Simulation summary

PtFe6Ge2O9 (I-42m) by DFT-r2SCAN → net moment 0.00 μB per atom
ordered Na₀.₅Li₀.₅NiO₂ (C2/m, No. 12), -1% (001) biaxial strain by DFT-PBE → net moment 0.25 μB per atom
BiFeO3 (R3c), -1% biaxial strain in the (10-10) plane by DFT (LDA) (remark: doubtful) → net moment 0.52 μB per atom [observed: BiFeO3 (perovskite): saturation moment per atom 0.01 μB (in a saturating field, 5 K, weak ferromagnetism of canted antiferromagnet, epitaxial film, SQUID magnetometry)]
Al2 F9 Fe1 (P-3m1, No. 164), +2% equibiaxial strain in (0001), other strain components zero by DFT-PBE → net moment 0.42 μB per atom
Cd1 Co1 F4 (Cmmm, No. 65), spins antiparallel between neighbouring (001) planes by rSCAN → net moment 0.00 μB per atom
W3FeB8 (P3m1) by DFT-r2SCAN → net moment 0.13 μB per atom
Ca7 Co1 O12 Pt2 (C2, No. 5) by DFT-r2SCAN → net moment 0.14 μB per atom
FeTaO4 (Cmmm) by DFT (LDA) (remark: not the ground state) → net moment 0.80 μB per atom
nickel(II) carbonate (NiCO₃) (R-3c, No. 167), sheared by +3% between the [11-20] and [1-100] axes by mBJ → net moment 0.00 μB per atom
huntite-type LaFe₃B₄O₁₂, -0.75% (0001) biaxial strain by rSCAN (remark: not the ground state) → net moment 0.75 μB per atom
HfMn3Fe3SiGe5 (P2), +0.8% biaxial strain in the (100) plane by AM05 → net moment 0.74 μB per atom
NiBr2 (P-3m1), started as octahedral (1T) by LDA (VWN) → net moment 0.67 μB per atom
Pt5CoSi2Ge (Pm), +2% biaxial strain in the (001) plane by DFT-PBEsol → net moment 0.05 μB per atom
In1 Mn3 N1 (Pm-3m, No. 221) by DFT-PBEsol → net moment 0.65 μB per atom [observed: saturation moment per atom 0.618 μB (perovskite, ferromagnetic, per Mn atom)]
Ag2 Al1 Co1 (P3m1, No. 156), P = 15 GPa by TPSS → net moment 0.26 μB per atom
Fe3Co3Si2 (R3m), +1% biaxial strain in the (0001) plane by DFT-PBEsol → net moment 1.31 μB per atom [observed: unstrained Fe1.5Co1.5Si (alloy, Fm-3m): saturation moment per atom 1.405 μB (1.8 K, SQUID magnetometry)]
Fe1 Ge1 Ta1 (P-62m, No. 189), FM ordering by DFT-PBEsol → net moment 0.00 μB per atom
strontium cobalt vanadate (SrCo₂V₂O₈) (R-3, No. 148) by PBE+U → net moment 0.00 μB per atom
Pb2SbVO6 (Amm2), +1% uniaxial strain along [010] by DFT-PBEsol → net moment 0.14 μB per atom
F7 Fe2 Na1 Rb2 (I4/mmm, No. 139) by DFT-r2SCAN → net moment 0.00 μB per atom
stannite-type CFTSe by MS2 → net moment 0.48 μB per atom
Al5 Co1 Cu3 (P2/m, No. 10), P = 6 GPa by PW91 → net moment 0.00 μB per atom
Pt3 Te8 V1 (P2/m, No. 10) by DFT-PBE → net moment 0.17 μB per atom
Co4 Fe1 Ni3 (P-4m2, No. 115) by DFT-PBE → net moment 1.39 μB per atom